How well do first-principles methods describe C9H18N4O6 (P1)?

### Volume
| source | value | notes |
|---|---|---|
| r2SCAN+rVV10 | 8.3 Å³/atom | calculated |
| expt. | 8.77 Å³/atom | 293 K, diffraction |